First-principles data

* VCu3 (Fm-3m): r2SCAN volume 11.9 Å³ per atom
* HfCu2Al (P6_3/mmc): SevenNet-0 (machine-learned potential) volume 15.4 Å³ per atom
* Ba3SrC8 (C2): HSE06 volume 22.3 Å³ per atom
* η-AuSn4 (Ccce), (001) biaxial strain, ε = -0.8%: HSE03+SOC volume 25.2 Å³ per atom [expt.: unstrained AuSn4 (Aea2): volume = 24.84 Å³/atom (diffraction)]